{"formula": "stibnite-type bismuth trisulfide", "case": "-0.75% biaxial strain parallel to (100)", "xc": "rVV10", "lowest optical phonon frequency at Γ (imaginary shown as negative) [cm⁻¹]": 17.55}
{"formula": "Li2BaCaSb2", "sg": "P-3m1", "xc": "hybrid DFT (HSE06)", "V/N [Å^3/atom]": 27.9}
{"formula": "Rh₇Ga", "sg": "Fm-3m", "case": "uniaxial [001] strain of +0.8%", "xc": "DFT-LDA", "near-Fermi-level density of states (DOS, window half-width ≈ 0.2 eV) [states/eV per atom]": 1.075}
{"formula": "CsKSe", "sg": "R-3m", "xc": "r2SCAN+D4", "calculated band gap E_g [eV]": 2.29}
{"formula": "Cu₅Au", "sg": "C2/m", "case": "in the unit cell of Cu₅In", "xc": "rev-vdW-DF2", "near-Fermi-level density of states (DOS, window half-width ≈ 0.2 eV) [states/eV per atom]": 0.299}
{"formula": "alpha-quartz silicon dioxide", "xc": "non-SCC DFTB (tight binding)", "V/N [Å^3/atom]": 12.3, "measured": "volume 13.03 Å³/atom (diffraction)"}
{"formula": "palmierite-type strontium orthovanadate", "case": "-1.2% biaxial strain parallel to (0001)", "xc": "PET-OMAD-S+D3(BJ) (machine-learned potential)", "V/N [Å^3/atom]": 13.2, "measured": "unstrained Sr3V2O8 (R-3m): volume 14.10 Å³/atom (diffraction)"}
{"formula": "BaAu₂AgZn₂", "sg": "P-3m1", "xc": "DFT (PBEsol)", "near-Fermi-level density of states (DOS, window half-width ≈ 0.2 eV) [states/eV per atom]": 0.289, "G_H [GPa]": 27.06, "aggregate Young's modulus Y (VRH) [GPa]": 71.88, "elastic stiffness coefficient c11 [GPa]": 125.4, "elastic stiffness coefficient c12 [GPa]": 71.29, "elastic stiffness coefficient c13 [GPa]": 42.04}
{"formula": "TiNb₃Mo₂C₃", "sg": "P3m1", "xc": "revTPSS", "calculated band gap E_g [eV]": 0.00}
{"formula": "CsK3Au2Sb2", "sg": "Pm", "xc": "DFT (r2SCAN)", "theoretical density [g cm⁻³]": 5.077, "mean nearest-neighbor separation [angstrom]": 3.116, "unit-cell parameter a [angstrom]": 6.374, "cell parameter along the b axis [angstrom]": 6.786, "unit-cell parameter c [angstrom]": 7.082, "lattice parameter β (conventional cell) [degrees]": 108.6}
{"formula": "TiReSeTe₃", "sg": "P3m1", "xc": "DFT-LDA", "V/N [Å^3/atom]": 23.2}
{"formula": "LaPdSi", "sg": "P6₃/mmc", "xc": "DFT (PBEsol)", "lowest optical phonon frequency at Γ (imaginary shown as negative) [cm⁻¹]": 69.31, "basal-plane resistivity due to electron-phonon scattering at 300 K [μΩ-cm]": 42.04, "c-axis electron-phonon resistivity at 300 K [μΩ-cm]": 195.5, "electron-phonon coupling strength λ": 1.218, "electron MFP at 300 K [nm]": 2.755}
{"formula": "Nb₂Ta", "sg": "C2/m", "case": "+1.5% strain along the [100] axis, no transverse cell relaxation", "xc": "hybrid DFT (HSE06)", "calculated band gap E_g [eV]": 0.00}
{"formula": "ordered CdS₀.₈Te₀.₂", "sg": "I-4m2", "xc": "DFT-LDA", "lowest optical phonon frequency at Γ (imaginary shown as negative) [cm⁻¹]": 29.59}
{"formula": "In3Ga5Sb8", "sg": "I-4m2", "xc": "DFT-LDA", "bulk elastic modulus [GPa]": 51}
{"formula": "HfPt", "sg": "P4/nmm", "xc": "MACE-MPA-0 (machine-learned potential)", "remark": "without LO-TO splitting", "highest phonon wavenumber at q = 0 (without LO–TO splitting) [cm⁻¹]": 124}
{"formula": "SrRu₂GeAs", "sg": "I4mm", "xc": "MACE-MPA-0 (machine-learned potential)", "V/N [Å^3/atom]": 19.9}
{"formula": "In2Ga4AlP7", "sg": "Imm2", "xc": "DFT (r2SCAN)", "unit-cell parameter a [angstrom]": 3.940, "cell parameter along the b axis [angstrom]": 3.942, "unit-cell parameter c [angstrom]": 39.26, "theoretical density [g cm⁻³]": 4.098, "mean nearest-neighbor separation [angstrom]": 2.407}
{"formula": "ZrTa₃Si₄Te₄", "sg": "I4mm", "xc": "vdW-DF-C09", "remark": "doubtful: it includes the strain energy of another functional's geometry", "TaSiTe–ZrSiTe mixing energy (P4/nmm endmembers as reference) [meV atom⁻¹]": 7.879}
{"formula": "RbF2", "sg": "I4/mmm", "case": "on the lattice of CsF2", "xc": "DFT (r2SCAN)", "lowest optical phonon frequency at Γ (imaginary shown as negative) [cm⁻¹]": 44.94}
{"formula": "Ti4Si3Ge", "sg": "Cm", "xc": "r2SCAN+SOC", "near-Fermi-level density of states (DOS, window half-width ≈ 0.4 eV) [states/eV per atom]": 0.449}
{"formula": "Ta₂CdCl₆", "sg": "C2/m", "xc": "DFT (PBEsol)", "remark": "doubtful: it includes the strain energy of another functional's geometry", "heat of formation [eV/atom]": -1.11}
{"formula": "AlAs (aluminium arsenide)", "case": "uniaxial [110] strain of -1.5%", "xc": "AK13", "calculated direct band gap [eV]": 3.366, "measured": "unstrained AlAs (F-43m): smallest direct gap 3.02 eV"}
{"formula": "MnIrBr₆", "sg": "R-3", "xc": "HISS", "net magnetic moment μ [μB/atom]": 0.12}